Simulation summary

1. ilmenite-type SnCaO3, Sn-site Bi, 1 out of 8: r2SCAN calculated max. energy gap near EF 1.677 eV, calculated energy separation between the highest filled and lowest empty states 0.423 eV [measured: undoped SnCaO3 (R-3): band gap = 4.4 eV (powder, optical absorption)]
2. 4H-SnS2 [#186], Sn-site Y, 1 out of 8: OFR2 calculated max. energy gap near EF 1.000 eV, calculated energy separation between the highest filled and lowest empty states 0.000 eV [measured: undoped SnS2 (4-layer polytype, P63mc): band gap = 2.22 eV (optical absorption)]
3. Sr2BiNbO6 [R3]: RS-DDH calculated max. energy gap near EF 4.564 eV, calculated energy separation between the highest filled and lowest empty states 4.564 eV
4. indium gallium antimonide (InGa7Sb8) [#8]: r2SCANh calculated max. energy gap near EF 0.618 eV, calculated energy separation between the highest filled and lowest empty states 0.618 eV
5. calcium aluminum telluride (CaAl2Te4) [#66], Te-site Se (site 2 of 2), 1 out of 16: HISS calculated max. energy gap near EF 2.466 eV, calculated energy separation between the highest filled and lowest empty states 2.466 eV
6. Hg2MgSTe2 [#8], Te-site Se (next to 3 Hg and 1 Mg), 1 out of 12: DD-r2SCANH calculated max. energy gap near EF 0.924 eV, calculated energy separation between the highest filled and lowest empty states 0.924 eV
7. LiZrPdAl intermetallic [#216], Zr-site Ta, 1 out of 8: HSE06 calculated max. energy gap near EF 1.050 eV, calculated energy separation between the highest filled and lowest empty states 0.000 eV
8. barium vanadium oxide (BaV3O8) [#11], O-site Cl (site 6 of 6), x_Cl = 6.25%: ωB97X calculated max. energy gap near EF 7.659 eV, calculated energy separation between the highest filled and lowest empty states 7.659 eV, net spin magnetisation per cell 3 Bohr magnetons, largest local magnetic moment (spin contribution) 0.997 Bohr magnetons
9. cadmium mercury zinc sulfide (Cd3HgZn4S8) [#6], neutral F interstitial, 32 atoms/cell: MS0 calculated max. energy gap near EF 1.639 eV, calculated energy separation between the highest filled and lowest empty states 0.000 eV
10. magnesium yttrium oxide (MgY2O4) [#74]: mBJ calculated max. energy gap near EF 5.478 eV, calculated energy separation between the highest filled and lowest empty states 5.478 eV
11. CsKCdSn intermetallic [#38], neutral K antisite on the Cs site, 32 atoms/cell: HSE06 calculated max. energy gap near EF 0.477 eV, calculated energy separation between the highest filled and lowest empty states 0.477 eV
12. indium gallium arsenide (InGa6As7) [#119], neutral In antisite on the As site (site 1 of 4), 28 atoms/cell: HSE06 calculated max. energy gap near EF 0.294 eV, calculated energy separation between the highest filled and lowest empty states 0.000 eV, largest local magnetic moment (spin contribution) 0.000 Bohr magnetons